DFT results

According to r2SCAN+D4, CaMg2Bi2 in P-3m1 has a K_0 of 40 GPa. In the lab, CaMg2Bi2 (P-3m1) shows a bulk modulus of 37 GPa (synchrotron XRD in a diamond anvil cell). According to LDA, Sn2SbBr in P-6m2, hexagonal (on the lattice of Sn2SbCl) (remark: doubtful: differences from other cells or methods may come from unequal k-meshes, smearings or other settings) has a K_0 of 55 GPa. At the PBEsol level, Ti2N2O in Cmc2_1, orthorhombic shows a K_0 of 102 GPa. At the PET-MAD-S 1.6 (machine-learned potential) level, MoSiC2 in P3m1, trigonal shows a K_0 of 215 GPa. According to MACE-MPA-0 (machine-learned potential), HfZrGe2O8 in I-4, tetragonal has a K_0 of 210 GPa. At the PBEsol level, Cs4ZrGeCl12 in R-3m shows a K_0 of 11 GPa. According to PBE, In5BN6 in Cm has a K_0 of 139 GPa. At the LDA level, CoSi2 in I4/mmm shows a K_0 of 199 GPa. When CoSi2 (Fm-3m) is measured, the bulk modulus is 158 GPa (298 K, 660 Å film on Si(100), from fitted C11 and C12, Brillouin scattering). According to MACE-MPA-0 (machine-learned potential), NaLaTi2O6 in Fm-3m has a K_0 of 190 GPa. At the PET-OMAD-S (machine-learned potential) level, MgGa2P2 in P63/mmc shows a K_0 of 70 GPa. At the PBE level, tiemannite (mercury selenide) (on the lattice of CdSe) shows a K_0 of 49 GPa. Experimentally, unstrained HgSe (F-43m) has a bulk modulus of 50 GPa. At the PET-OMat-S (machine-learned potential) level, tantalum carbide in P6_3/mmc, hexagonal shows a K_0 of 241 GPa. In experiments on TaC (rock salt, Fm-3m), the bulk modulus is 283 GPa (single crystal, from measured single-crystal elastic constants). At the MACE-MPA-0 (machine-learned potential) level, Ba2NbPbO6 in P4/mmm shows a K_0 of 110 GPa. At the PET-MAD-S 1.6+D3(BJ) (machine-learned potential) level, TiSn2S4Se2 in P-3m1 shows a K_0 of 38 GPa. At the PET-OMat-S (machine-learned potential) level, Co2PtPd in Cmmm shows a K_0 of 154 GPa. According to MACE-MPA-0+D3(BJ) (machine-learned potential), HfSSe in P3m1, trigonal has a K_0 of 36 GPa. According to PET-OMat-S (machine-learned potential), Hg5STe4 in I4/mmm, tetragonal has a K_0 of 42 GPa. According to PBE, face-centered cubic ruthenium has a K_0 of 309 GPa. In experiments on Ru (P63/mmc), the bulk modulus is 320.8 GPa (298 K, isothermal). At the PET-OMat-S (machine-learned potential) level, Na2BaNI in P4/mmm, tetragonal shows a K_0 of 26 GPa. According to r2SCAN, Al3NP2 in P3m1 has a K_0 of 108 GPa. At the PET-OMat-S (machine-learned potential) level, Heusler MnRh2Sn in Fm-3m, cubic shows a K_0 of 167 GPa. At the EAM (force field) level, Au in Fm-3m shows a K_0 of 167 GPa. When it is measured, the bulk modulus is 165 GPa. At the PET-OMAD-S (machine-learned potential) level, Ta2ZrMoC2 (tantalum zirconium molybdenum carbide) in P3m1, trigonal shows a K_0 of 208 GPa. According to EAM (force field), intermetallic FePdNi2 in R3m, rhombohedral has a K_0 of 147 GPa. At the MACE-MPA-0 (machine-learned potential) level, ScNi6AsP3 in P-6m2, hexagonal shows a K_0 of 158 GPa. According to PET-OMAD-S (machine-learned potential), Sn2GeS3 in P-3m1, trigonal has a K_0 of 63 GPa. At the PBEsol level, alpha-titanium shows a K_0 of 119 GPa. In the lab, it shows a bulk modulus of 108 GPa (hcp). According to PET-OMat-S (machine-learned potential), CoNiTe2 (cobalt nickel telluride) in R-3m, rhombohedral has a K_0 of 86 GPa. According to MACE-MPA-0 (machine-learned potential), intermetallic Co4InBi in P-6m2, hexagonal has a K_0 of 119 GPa. At the SevenNet-0 (machine-learned potential) level, HfNbRu2Mo4 in P4/mmm shows a K_0 of 231 GPa. According to r2SCAN+rVV10, tin monoxide in Pmn2_1, orthorhombic has a K_0 of 21 GPa. Experiment gives SnO (P4/nmm) a bulk modulus of 35 GPa. According to PET-OMat-S (machine-learned potential), chalcopyrite lithium indium diselenide has a K_0 of 31 GPa.